GGA-PBEsol gives La2TiNiO6 [R-3] a highest spin moment of any atom of 1.506 μB. When La2TiNiO6 (P21/c) is measured, the ordered moment is 2.05 μB (for Ni, 1.5 K, neutron powder diffraction).
N12 gives K2PbMnV2O8 [P-3m1] a highest spin moment of any atom of 4.366 μB.
DFT-LDA predicts that vanadium monotelluride [Cmcm] has a highest spin moment of any atom of 2.373 μB.
HISS gives alpha-oxygen (O) ([010] axis strained uniaxially by +2%) a highest spin moment of any atom of 0.661 μB.